Simulation summary

We ran hybrid DFT (HSE06) on Ga2BaB2O7 (space group R32) and found that its CBM effective mass is 0.56 mₑ.
We ran WC on Zn2Cd3Te5 (space group R3m) and found that its CBM effective mass is 0.07 mₑ.
When C (space group C2/m) (uniaxial strain ∥ [100]: -1%) is calculated with vdW-DF2, the CBM effective mass is 0.46 mₑ. In experiments on unstrained C (diamond, Fd-3m), the electron mass is 0.386 m_e (single crystal, conductivity, time-resolved cyclotron resonance).
When AgNaI6 (space group P-1) (ε_biax = +1.5% in the (001) plane) is calculated with hybrid DFT (HSE06), the CBM effective mass is 1.32 mₑ.
When Sn2PtS6 (space group P-3m1) is calculated with TASK, the CBM effective mass is 0.49 mₑ.
When ZrCdN2 (space group I41/amd) (fixed MgZrN2 cell) is calculated with DFT-PBEsol (remark: doubtful: the gap is so narrow that the bands may be inverted), the CBM effective mass is 0.52 mₑ.
We ran r2SCAN+D3(BJ) on C3I3N3 (space group R-3c) and found that its CBM effective mass is 1.19 mₑ.
We ran DFT (r2SCAN) on Y2SiCrO8 (space group I-4) and found that its CBM effective mass is 3.37 mₑ.
We ran r2SCAN+rVV10 on Sn2S3Se (space group P3m1) (ε_biax = +1% in the (0001) plane) and found that its CBM effective mass is 0.37 mₑ.
We ran DFT-PBEsol on MoSe2 (space group P-6m2) (at 4 GPa) and found that its CBM effective mass is 0.50 mₑ. In experiments on MoSe2 (1H monolayer, P63/mmc), the electron mass is 0.8 m_e (monolayer, temperature dependence of Shubnikov-de Haas oscillation amplitude).
We ran LAK on HfSrP2O8 (space group P-3m1) and found that its CBM effective mass is 0.70 mₑ.
We ran optB88-vdW on cubic TiPbO3 (space group Pm-3m) (remark: doubtful) and found that its CBM effective mass is 0.70 mₑ.
We ran r2SCAN+rVV10 on C14H12Ag2F6N4O4 (space group P-1) and found that its CBM effective mass is 4.20 mₑ.
We ran N12-SX on LiScPb2O6 (space group R3) and found that its CBM effective mass is 0.42 mₑ.
We ran PBEsol+U on ScNaO2 (space group R-3m) and found that its CBM effective mass is 0.46 mₑ.
When SnNiLuLi (space group F-43m) is calculated with DFT-PBEsol, the CBM effective mass is 0.73 mₑ.
We ran DFT-PBEsol on Cd6MgS7 (space group R3m) (biaxially strained by +1.5% in the (0001) plane, cell otherwise fixed) and found that its CBM effective mass is 0.13 mₑ.
We ran hybrid DFT (HSE06) on spinel Ga2ZnO4 (ε_biax = +0.5% in the (001) plane) and found that its CBM effective mass is 0.27 mₑ.
When ZnGaInO4 (space group R3m) (ε_biax = +3% in the (11-20) plane) is calculated with BLYP, the CBM effective mass is 0.14 mₑ. Experiment gives unstrained ZnGaInO4 (amorphous) an electron mass of 0.34 m_e.
When C16H16N2Te4 (space group P-1) is calculated with DFT (r2SCAN), the CBM effective mass is 1.09 mₑ.
We ran DFT (r2SCAN) on AgBC4PN3 (space group R3m) (uniaxial strain ∥ [11-20]: +1.2%) (remark: doubtful) and found that its CBM effective mass is 3.00 mₑ.
We ran r2SCAN+rVV10 on Ni2CdBr6 (space group P-31m) (remark: doubtful) and found that its CBM effective mass is 1.88 mₑ.
We ran DFT (LDA) on a sheet of SnS2 (under an in-plane biaxial strain of +2.4%) and found that its CBM effective mass is 0.37 mₑ.
When CoAsO4 (space group C2/m) is calculated with r2SCAN+rVV10, the CBM effective mass is 1.08 mₑ.
We ran DFT-PBEsol on AlInCu2S2Se2 (space group P1) (under 1.5 GPa pressure) and found that its CBM effective mass is 0.11 mₑ.
When SnGe4S3Te2 (space group R3m) (+2.4% biaxial strain in the (0001) plane, other dimensions held) is calculated with DFT (LDA) (remark: doubtful: it relaxed to a cell whose proportions differ from the given one's by over 8%), the CBM effective mass is 0.16 mₑ.
When Cd5OTe4 (space group I-4m2) (under 2 GPa pressure) is calculated with DFT (r2SCAN), the CBM effective mass is 0.09 mₑ.
When CaBaNH (space group P63mc) (uniaxial strain ∥ [0001]: +2.4%) is calculated with DFT (LDA), the CBM effective mass is 3.44 mₑ.
We ran mBJ on chalcopyrite AlAgTe2 (ε_biax = -3% in the (100) plane) and found that its CBM effective mass is 0.18 mₑ.
We ran DFT (r2SCAN) on GeSi13 (space group Cm) (under 1.5 GPa pressure) (remark: doubtful) and found that its CBM effective mass is 0.26 mₑ.
When CAl4Br6O (space group R3m) is calculated with rVV10, the CBM effective mass is 0.90 mₑ.
When C2Cl4N3P (space group Cmcm) (-0.5% biaxial strain in the (001) plane) is calculated with rev-vdW-DF2, the CBM effective mass is 4.76 mₑ.